Simulation summary

monoclinic Y₅Ru₂O₁₂ in C2/m was studied in GGA-PBEsol, where its magnetic moment equals 0.3 μ_B/atom.
A Ni_Ag center in chalcopyrite AgAlTe₂ (sublattice concentration 1/8) was studied in SOGGA, where its substitution energy equals 0.8 eV.
monoclinic Ra₂Mg₂SbPH₂ in Pm was studied in SCAN0, where its theoretical band-gap energy equals 3.1 eV.
Within GGA-PBEsol, a (100)-oriented surface of tetragonal AgGa₂AsSe₂ in I4̄m2 (10.0 Å thick film) is found to have an E_surf of 0.5 J/m².
Within GGA-PBEsol, orthorhombic InGa₃P₃Sb in Pmm2 is found to have a mean density of states in a window of roughly ±0.4 eV centred on EF of 0.047 states/eV per atom.
A P_S center in tetragonal LiAgAl₂S₄ in I4̄ (sublattice concentration 1/16) was studied in HSE, where its a-axis lattice constant equals 5.668 Å, its cell length c equals 10.32 Å, its mean dopant-site bond length (CN = 4) equals 2.424 Å and its lattice volume change on a per-atom basis equals 0.557 %.
Within HSE12s, a Mn_Cu center (4-fold site) in α-Cu₃V₂O₈ (sublattice concentration 1/6) is found to have a theoretical largest spacing between adjacent energy levels near the Fermi level of 2.781 eV, a theoretical energy separation between the highest filled and lowest empty states of 1.078 eV, a cell spin magnetic moment of 10 μB and a maximum site-projected spin moment of 4.005 μB. As measured, undoped Cu3V2O8 (P-1) has a band gap of 2.18 eV (powder, diffuse reflectance).
Within DD-RSH-CAM, a neutral In_Cu center in tetragonal LiCuIn₂S₄ in I4̄ (40 atoms/cell) is found to have a theoretical largest spacing between adjacent energy levels near the Fermi level of 1.477 eV and a theoretical energy separation between the highest filled and lowest empty states of 1.301 eV.
A neutral In vacancy (site 1 of 2) in CaIn2SnO6 in R3 (30-atom cell) was studied in r²SCAN, where its cell spin magnetic moment equals 2.999 μB.
A (001)-oriented surface of orthorhombic Ti₃SiC in Pnma (5.9 Å thick film) was studied in GGA-PBEsol, where its mean density of states in a window of roughly ±0.2 eV centred on EF equals 1.065 states/eV per atom.
tetragonal Ba₂Ca₂SbBiS in I4mm was studied in rSCAN, where its volume per atom equals 36 Å³/atom.
Within HSE03, a (112̄0)-oriented surface of trigonal InAl₃As₂Sb₂ in P3m1 (4.2 Å thick film) is found to have a theoretical band-gap energy of 2.1 eV.
Within HSE, a (100)-oriented surface of tetragonal MgSO₄ in I4̄ (5.2 Å thick film) is found to have an electron affinity of 2.1 eV.
Within GGA-PBEsol, a neutral V_Mg center in orthorhombic CaMg₂Rh in Cmcm (32 atoms/cell) is found to have a mean density of states in a window of roughly ±0.4 eV centred on EF of 0.474 states/eV per atom.
Hf2Ta2C3 in C2/m was studied in PET-OMAD-S (machine-learned potential) (remark: without LO-TO splitting), where its highest Γ-point phonon frequency equals 683 1/cm.
Within HSE03, a (110) film of Pd2AuZn (about 9 Å thick) is found to have a mean density of states in a window of roughly ±0.2 eV centred on EF of 0.200 states/eV per atom.
Within MACE-MPA-0 (machine-learned potential), tetragonal Ti₂Pd₂Ag in P4/mbm is found to have a GH of 36.15 GPa, an E_VRH of 98.82 GPa, a C11 of 178.8 GPa, a C12 of 109.1 GPa, a C13 of 105.9 GPa and a C33 of 132.2 GPa.
Within v2-sregTM, a Mg_Ta center in L12 TaRh₃ (sublattice concentration 1/8) is found to have a mean density of states in a window of roughly ±0.4 eV centred on EF of 0.661 states/eV per atom.
VW5Mo6 in Immm was studied in GGA-PBEsol, where its bulk modulus equals 293 GPa.
Within revTPSS, an Al_Si center (site 1 of 2) in keatite (SiO₂) (sublattice concentration 1/12) is found to have a theoretical largest spacing between adjacent energy levels near the Fermi level of 5.751 eV and a theoretical energy separation between the highest filled and lowest empty states of 0.042 eV. Experiment gives undoped SiO2 (phase not stated) a band gap of 9.0 eV (indirect).
Within GGA-PBEsol, a (001)-oriented surface of orthorhombic NbNi₄ in Imma (6.1 Å thick film) is found to have a mean density of states in a window of roughly ±0.2 eV centred on EF of 1.153 states/eV per atom.
The (010) surface of Ca2Zn3In in Cm (6.8 Å film) was studied in optPBE-vdW, where its work function equals 3.8 eV.
A thin (101̄0)-oriented layer of FePt₂ (approximately 13 Å thick, with Ru on the outermost Fe sites) was studied in HISS, where its theoretical band-gap energy equals 0.0 eV.
Within r²SCAN, a thin (100)-oriented layer of TaCo₂Ni (approximately 9 Å thick, with Cu on the outermost Co sites) (remark: doubtful) is found to have a work function of 4.6 eV.
Ga3AlP2As2 in Fmm2 was studied in HSE, where its theoretical largest spacing between adjacent energy levels near the Fermi level equals 1.902 eV and its theoretical energy separation between the highest filled and lowest empty states equals 1.902 eV.
Within r²SCAN, a (110)-oriented surface of tetragonal CaSc₄Ga₅ in P4/mmm (4.8 Å thick film) is found to have a mean nearest-neighbor separation of 2.883 Å, a film thickness t from the outermost nuclear positions of 2.960 Å and a shortest interatomic distance of 2.810 Å.
A neutral V_O center (site 2 of 3) in monoclinic KCrC₄H₄O₁₀ in C2/m (40 atoms/cell) was studied in r²SCAN, where its cell spin magnetic moment equals 6 μB and its maximum site-projected spin moment equals 2.588 μB.
A Sb_Ge center in monoclinic KGeCl₃ in P2₁/m (sublattice concentration 1/6) was studied in GGA-PBEsol, where its substitution energy equals 1.3 eV.
Within PBEsol+SOC, an Ag_Mg center in cubic Mg₄As₃ in I4̄3d (sublattice concentration 1/16) is found to have a mean density of states in a window of roughly ±0.4 eV centred on EF of 0.115 states/eV per atom.
Within LDA, a (110)-oriented surface of monoclinic K₂PdF₄ in C2/m (10.0 Å thick film) is found to have an E_vac − E_VBM of 4.8 eV.
An Ir_Co center in orthorhombic FeCoSi in Pnma (25% Ir doping) was studied in PBEsol+DMFT, where its largest screened d-shell local moment in the paramagnetic phase equals 1.389 μB and its highest instantaneous on-site magnetic moment of the d electrons equals 2.090 μB.
Within PET-OMat-S (machine-learned potential), VPd5Au2 in I4/mmm is found to have a C44 of 70.17 GPa, a ν_VRH of 0.351, a longitudinal sound velocity vl (polycrystalline) of 4.213 km/s, a transverse wave speed cT in a polycrystalline solid of 2.019 km/s and a Debye temperature from elastic wave velocities of 270.2 K.